rhombohedral As1 S1 Sb3 Te5 (R3m) by HSE06 (remark: doubtful: it includes the strain energy of another functional's geometry) -> energy of formation -0.07 eV/atom
monoclinic Cu2 Lu2 S3 Se3 Sr2 (Cm), +1.5% uniaxial strain along [010] by r2SCAN+SOC -> calculated band gap 1.46 eV
monoclinic Br1 Cl2 H1 Rb4 (P2/m) by r²SCAN (remark: without LO-TO splitting) -> top optical phonon 446 cm-1
cubic Nb1 Pt1 Tl1 (F$\bar{4}$3m) by HSE06 -> calculated smallest direct gap 1.115 eV, hole mass (harmonic mean over directions) 0.229 m_e
vacancy-ordered double perovskite Cs$_{2}$GeCl$_{6}$ by LDA -> volume 26.7 Å³/atom; vs measured: volume 29.56 Å³/atom (diffraction)
3R-MoSe$_{2}$ (R3m), +1% uniaxial strain along [1-100] by rVV10 -> lowest optical phonon at the zone centre (negative if imaginary) 157.0 cm⁻¹
orthorhombic Sn1 Ta1 V2 (Cmcm) by PBEsol -> volume 15.9 Å³/atom
orthorhombic Cu1 K1 Te1 (Cmcm) by AM05 -> volume 42.2 Å³/atom; vs measured: Cu1 K1 Te1 (P63/mmc): volume 28.57 Å³/atom (diffraction)
tetragonal Mg4 O5 Zn1 (I4/mmm), +1.2% biaxial strain in the (001) plane by PET-OMat-S+D3(BJ) (machine-learned potential) -> energy relative to the unstrained cell 2.581 meV/atom, mean in-plane stress, positive in tension 3.527 GPa
monoclinic Al2 Ga2 Se5 Te1 (Cm) by r2SCAN+D3(BJ) -> mean distance from Se to its 3 nearest neighbours 2.516 Å, mean distance from Te to its 3 nearest neighbours 2.624 Å
orthorhombic LaTaO$_{4}$, -3.6% biaxial strain in the (010) plane by PET-MAD-S 1.6 (machine-learned potential) -> energy relative to the unstrained cell 45.37 meV/atom, mean in-plane stress, positive in tension -15.43 GPa
Nb5Cr (Cmmm), at 10 GPa by PBEsol -> density of states within about 0.2 eV of the Fermi level 1.209 states/eV per atom
orthorhombic Au4 Cs2 K1 Rb1 Se4 (Imm2), -2% uniaxial strain along [100] by MACE-MPA-0 (machine-learned potential) (remark: doubtful: it relaxed to a cell whose proportions differ from the given one's by over 8%) -> energy relative to the unstrained cell 1.842 meV/atom, uniaxial stress, positive in tension -0.806 GPa
Mg2ScCu (I4/mmm) by PBEsol -> bulk modulus 57 GPa
orthorhombic C1 Mo2 N3 Zr2 (Cmmm), on the lattice of Zr2Nb2CN3 by r²SCAN -> mean distance to the nearest neighbour 2.173 Å, mean distance from the Mo site to its 6 nearest neighbours 2.274 Å
tetragonal Cl3 K2 Na1 (I4/mmm) by r²SCAN -> calculated band gap 5.66 eV